Within r²SCAN+rVV10, Au_Ru in ScHfRuNi (F4̄3m) (substituted fraction x = 1/8) is found to have an energy of substitution of 0.57 eV.

Zn_Al in LaAl₂Ge₂ (P3̄m1) (substituted fraction x = 1/12) was studied in DFT-PBEsol, where its energy of substitution equals -0.03 eV.

Au₂Sb (P6₃/mmc) was studied in rVV10, where its D(E) averaged from about 0.2 eV below to about 0.2 eV above E_F equals 0.333 states/eV per atom.

The (112̄0) facet of Ta₄CN₃ (P6̄m2) (7.4 Å thin film) was studied in DFT (LDA), where its work function equals 4.65 eV.

ordered PdIn₀.₅Al₀.₅ (P4/mmm) was studied in DFT (r2SCAN), where its E_form equals -0.74 eV atom⁻¹.

Within DFT (r2SCAN), a neutral P interstitial in In2Ga3P4As (Imm2) (30-atom cell) is found to have a largest atomic shift in the host crystal of 1.121 angstrom.

An atomically thin sheet of AlAsSiS (P3m1) (3L) was studied in HSEsol, where its calculated VBM–CBM gap equals 0.92 eV.

ordered FeSbSe₀.₅S₀.₅ (P1̄) was studied in MACE-MPA-0 (machine-learned potential), where its G_H equals 77.18 GPa, its polycrystalline Young's modulus (Hill) equals 189.1 GPa, its maximum zone-centre vibrational frequency of the computational cell equals 352.9 cm⁻¹, its mixing enthalpy with respect to P21/c FeSbSe and P21/c FeSbS equals 12.49 meV/atom, its VRH Poisson's ratio equals 0.225 and its longitudinal wave speed c_L in a polycrystal equals 5.409 km s⁻¹.

Within DFT-PBEsol, the (001) facet of FeNi₂ (I4₁/amd) (10.5 Å thin film) is found to have a D(E) averaged from about 0.2 eV below to about 0.2 eV above E_F of 0.797 states/eV per atom and a maximum site-projected spin moment of 3.044 μB.

ordered LaAs₀.₅Sb₀.₅ (P4/mmm) was studied in DFT-PBEsol, where its softest optical mode frequency at q = 0 (negative if unstable) equals 65.14 cm⁻¹.

Within hybrid DFT (HSE06), BaLaNO (Pmc2₁) is found to have a length of lattice vector a of 4.255 angstrom, a b of 7.372 angstrom and a c-axis length of 6.049 angstrom.

Mg₆CuGaO₈ (P4/mmm) was studied in DFT (r2SCAN), where its length of lattice vector a equals 4.205 angstrom and its c-axis length equals 8.562 angstrom.

Pb substituting for In in Cu6InO8 (Fm-3m) (1 in 4) was studied in r²SCAN+rVV10, where its D(E) averaged from about 0.4 eV below to about 0.4 eV above E_F equals 0.424 states/eV per atom.

Within hybrid DFT (HSE06), the (100) facet of ordered TlBr₀.₈I₀.₂ (C2/m) (20.3 Å thin film) is found to have a VBM depth below vacuum of 5.78 eV.

Within EAM (force field), the (110) facet of Fe₅CoPt₄ (Pmmm) (8.6 Å thin film) is found to have a surface energy γ of 2.34 J/m^2.

Ti₂NbWCo₂ (I4/mmm) was studied in hybrid DFT (HSE06) (remark: doubtful: it includes the strain energy of another functional's geometry), where its E_form equals 0.03 eV atom⁻¹.

Within optB88-vdW, the (100) surface of VWRu (P4/nmm) (6.1 Å film) is found to have a D(E) averaged from about 0.2 eV below to about 0.2 eV above E_F of 1.179 states/eV per atom.

An atomically thin sheet of ordered WSe₁.₅Te₀.₅ (P2/m) (1L) was studied in sX-LDA (remark: doubtful), where its VBM depth below vacuum equals 5.72 eV.

A neutral Se vacancy in Nb4GaTe6Se2 (Imm2) (26-atom cell) was studied in DFT (r2SCAN) (remark: doubtful: the average over energy may be far from the value at the Fermi level itself, and can even change the other way), where its D(E) averaged from about 0.4 eV below to about 0.4 eV above E_F equals 0.409 states/eV per atom.

Within DFT (r2SCAN), the (010) facet of ordered Sn₀.₄Ge₀.₆Te (Cm) (4.3 Å thin film) is found to have a VBM depth below vacuum of 4.45 eV.

Within rev-vdW-DF2, alpha-As₂Te₃ (C2/m) is found to have a calculated largest spacing between adjacent energy levels near the Fermi level of 0.408 eV and a calculated E_gap (HOMO-LUMO) of 0.408 eV. Experimentally, As2Te3 (C2/m) has a band gap of 0.43 eV.

Within DFT-PBEsol, Cu₆Zn (R3̄) is found to have a D(E) averaged from about 0.2 eV below to about 0.2 eV above E_F of 0.276 states/eV per atom, a G_H of 57.04 GPa, a polycrystalline Young's modulus (Hill) of 152.9 GPa, a C11 of 259.9 GPa, a C12 of 119.7 GPa and a C13 of 99.76 GPa.

Within DFT (r2SCAN), the (100) facet of ordered In₀.₂Al₀.₈Sb (I4̄m2) (6.6 Å thin film) is found to have an electron affinity (EA) of 4.77 eV.

InBN2 (I-42d) was studied in SevenNet-0+D3(BJ) (machine-learned potential), where its G_H equals 101.6 GPa, its polycrystalline Young's modulus (Hill) equals 262.9 GPa, its C11 equals 377.2 GPa, its C12 equals 172.1 GPa, its C13 equals 170.0 GPa and its C33 equals 216.9 GPa.

The (101̄0) facet of LaC₈ (P6/mmm) (8.6 Å thin film) was studied in DFT (r2SCAN), where its D(E) averaged from about 0.2 eV below to about 0.2 eV above E_F equals 0.240 states/eV per atom.

Within hybrid DFT (HSE06), Cu₂In₃ (P3̄m1) is found to have a D(E) averaged from about 0.4 eV below to about 0.4 eV above E_F of 0.294 states/eV per atom.

Within DFT (r2SCAN), WVO₄ (Pbcn) (remark: not the ground state) is found to have a length of lattice vector a of 4.495 angstrom, a b of 11.59 angstrom, a c-axis length of 4.850 angstrom, a density ρ of 7.852 g/cm³, an avg. NN distance r_NN of 1.930 angstrom and a shortest nearest-neighbor distance of 1.881 angstrom.

Within B3LYP, Sb_Mg in MgSc₂MoO₆ (R3) (substituted fraction x = 1/4) is found to have a calculated E_gap (HOMO-LUMO) of 1.826 eV, a total spin magnetic moment of the cell of 9 μB and a maximum site-projected spin moment of 1.887 μB.

Within HSE03, a neutral Pd-on-Mo antisite in MoPt6Pd (P4/mmm) (32-atom cell) is found to have a D(E) averaged from about 0.4 eV below to about 0.4 eV above E_F of 0.872 states/eV per atom.

Within HISS, MgPtZn (F4̄3m) is found to have a calculated VBM–CBM gap of 0.00 eV.

F_O (site 1 of 3) in Sr₄Fe₄O₁₁ (Cmmm) (substituted fraction x = 1/22) was studied in DFT (r2SCAN) (remark: not the ground state), where its energy of substitution equals -1.75 eV.

Within optPBE-vdW, a neutral Li interstitial in Ba2ScBiO6 (R-3) (30-atom cell) (remark: doubtful: the moment doesn't fit the electron count, so bands are partly filled on this k-mesh) is found to have a total spin magnetic moment of the cell of 0.650 μB and a maximum site-projected spin moment of 0.135 μB.